First-principles data

With DFT-HSE06, we obtain for Ga7As5Sb2 (space group P1) a theoretical max. energy gap near EF of 0.858 eV and a theoretical electronic gap between occupied and empty levels of 0.858 eV.
With DFT-HSE06, we obtain for a neutral oxygen vacancy in rhombohedral Ca2LuSbO6 (space group R-3, #148) (40-atom supercell) a theoretical max. energy gap near EF of 3.751 eV and a theoretical electronic gap between occupied and empty levels of 3.751 eV.
Calculations on rhombohedral NaBa3TaO6 (space group R-3c, #167) with HSEsol yield a theoretical max. energy gap near EF of 4.920 eV and a theoretical electronic gap between occupied and empty levels of 4.920 eV.
With mBJ, we obtain for Te substituting for Ga in wolframite-type GaTaO4 (space group P2/c) (1 in 4) a theoretical max. energy gap near EF of 3.099 eV and a theoretical electronic gap between occupied and empty levels of 0.000 eV. As measured, undoped GaTaO4 (P2/c) has a band gap of 4.61 eV (powder, diffuse reflectance).
With RS-DDH, we obtain for a silver substitutional on copper in chalcopyrite copper gallium ditelluride (on 1 of 10 sublattice sites) a theoretical max. energy gap near EF of 1.048 eV and a theoretical electronic gap between occupied and empty levels of 1.048 eV. Experimentally, undoped CuGaTe2 (chalcopyrite, I-42d) has a band gap of 1.24 eV.
Calculations on stannite copper cadmium tin selenide with DFT (LDA) yield a theoretical max. energy gap near EF of 0.376 eV and a theoretical electronic gap between occupied and empty levels of 0.000 eV. Experimentally, it has a band gap of 0.94 eV (stannite, 300 K, direct, average or recommended value).
With DFT-r2SCAN, we obtain for orthorhombic InGa3Al2N6 (space group C222, #21) a theoretical max. energy gap near EF of 2.241 eV and a theoretical electronic gap between occupied and empty levels of 2.241 eV.
Calculations on monoclinic MgZn7S5Te3 (space group Cm, #8) with DFT-HSE06 yield a theoretical max. energy gap near EF of 1.974 eV and a theoretical electronic gap between occupied and empty levels of 1.974 eV.
With DFT-HSE06, we obtain for a selenium substitutional on aluminum in tetragonal MgAl2O4 (magnesium aluminum oxide) (space group I41/amd, #141) (on 1 of 8 sublattice sites) a theoretical max. energy gap near EF of 2.091 eV, a theoretical electronic gap between occupied and empty levels of 2.091 eV, a total magnetization of the cell of 1 Bohr magnetons and a maximum site-projected spin moment of 0.457 Bohr magnetons.
Calculations on a rhenium substitutional on ruthenium in orthorhombic RuGa2 (space group Fddd, #70) (on 1 of 16 sublattice sites) with DFT-HSE06 yield a theoretical max. energy gap near EF of 0.574 eV and a theoretical electronic gap between occupied and empty levels of 0.000 eV. Measurements on undoped RuGa2 (Fddd) find a band gap of 0.42 eV (thermal gap).
Calculations on a germanium substitutional on arsenic in triclinic AuAsS4 (space group P-1, #2) (16.7% Ge substitution) with TM yield a theoretical max. energy gap near EF of 1.034 eV and a theoretical electronic gap between occupied and empty levels of 0.000 eV.
With DFT-HSE06, we obtain for Ti2NbVO8 (space group Immm) (remark: doubtful) a theoretical max. energy gap near EF of 2.097 eV.